Computed values

- orthorhombic LaGaO3 in Pnma: AM05 lattice constant a 5.510 Å, lattice constant b 7.780 Å, lattice constant c 5.501 Å [observed: a = 5.49, b = 7.771, c = 5.523 Å (diffraction, on the paper's own axes)]
- zirconium trichloride (ZrCl3) in P6_3/mcm, #193: optB86b-vdW lattice constant a 6.345 Å, lattice constant c 6.021 Å [observed: a = 6.36 Å (β-TiCl3 type, X-ray diffraction)]
- Be3Al2Si6O18 beryl: HSEsol lattice constant a 9.168 Å, lattice constant c 9.176 Å [observed: a = 9.19 Å (beryl)]
- Li2MoO3(TeO3) in P2_1/c, #14: DFT-LDA lattice constant a 5.262 Å, lattice constant b 12.819 Å, lattice constant c 8.255 Å, cell angle β 125.21 degrees